Calculated properties

formula  space group  case  method  formation energy per atom [eV/atom]  expt.
In<sub>16</sub>AgTi<sub>47</sub>  Cm  -  DFT (r2SCAN)  -0.18  -
AlGeSe<sub>3</sub>  R-3  -  r²SCAN+D4  -0.63  -
Li7TaO6  R3  -  hybrid DFT (HSE06)  -2.27  -
RhPt2  I4/mmm  -  DFT (r2SCAN)  -0.03  -
Ni<sub>3</sub>O<sub>5</sub>B  Pbam  -  DFT (r2SCAN)  -1.58  -
Pt2ZnAl  Fm-3m  -  DFT (r2SCAN)  -0.81  -
Pt<sub>2</sub>Ca<sub>5</sub>  C2/c  -  DFT (r2SCAN)  -0.74  -
Co<sub>2</sub>MgY<sub>2</sub>  Immm  -  DFT (r2SCAN)  -0.06  -
Ni<sub>7</sub>MgBa<sub>8</sub>F<sub>32</sub>  P1  -  r²SCAN+U  -3.37  -
Sn<sub>2</sub>PtLa  Cmcm  -  r²SCAN+rVV10  -0.96  -
HfY<sub>2</sub>N<sub>3</sub>  Immm  -  DFT (r2SCAN)  -1.96  -
Mg<sub>4</sub>Bi<sub>2</sub>O<sub>9</sub>  P-3c1  -  DFT (r2SCAN)  -2.05  -
pyrite-type MgSe2  Pa-3  -  hybrid DFT (HSE06)  -0.96  -
ordered Cd<sub>0.2</sub>Zn<sub>0.8</sub>O  I-4m2  -  HSE06+D3  -1.41  -
Na2SnSe3  Cc  -  r²SCAN+rVV10  -0.90  -
MgSb2(PO4)2(OH)2  P1  -  DFT (r2SCAN)  -1.94  -
Hg<sub>3</sub>Cu<sub>2</sub>S<sub>4</sub>  C2/c  -  DFT (r2SCAN)  -0.20  -
Hf<sub>5</sub>Ge<sub>3</sub>B  P6<sub>3</sub>/mcm  spin polarization neglected  DFT (r2SCAN)  -0.80  -
PdCaF<sub>4</sub>  I4/mcm  -  DFT (r2SCAN)  -2.83  -
Bi<sub>8</sub>Ga<sub>15</sub>RuP<sub>8</sub>  P1  -  HSEsol  -0.15  -
Zn<sub>8</sub>Cd<sub>7</sub>HgSe<sub>8</sub>S<sub>8</sub>  P1  -  DFT (r2SCAN)  -0.76  -
orthorhombic FeDyO<sub>3</sub>  -  -  r²SCANh  -2.93  formation enthalpy = -1379 kJ/mol (compiled experimental thermochemistry)
BiRhTe  P213  -  r²SCAN+rVV10  -0.43  -
ZrHf<sub>12</sub>N<sub>7</sub>  R-3  -  DFT (PBEsol)  -1.33  -
NiFeS4  P21/c  -  DFT (r2SCAN)  -0.46  -
Ga<sub>7</sub>Ir<sub>2</sub>Sc  I4/mmm  -  DFT (r2SCAN)  -0.50  -
GaPdBa<sub>2</sub>  R3m  -  rev-vdW-DF2  -0.53  -
Ti5NbC3  C2/m  -  DFT (r2SCAN)  -0.70  -
Sr4Se3S  R-3m  -  r²SCAN+rVV10  -2.41  -
Fe<sub>7</sub>ScP<sub>8</sub>O<sub>32</sub>  P1  -  r²SCAN+U  -2.28  -
Sc<sub>2</sub>Sr<sub>2</sub>O<sub>5</sub>  C2/m  -  r²SCAN+rVV10  -3.47  -
NiLa  Cmcm  -  r²SCAN+rVV10  -0.25  formation enthalpy = -49.6 kJ/mol (CrB type)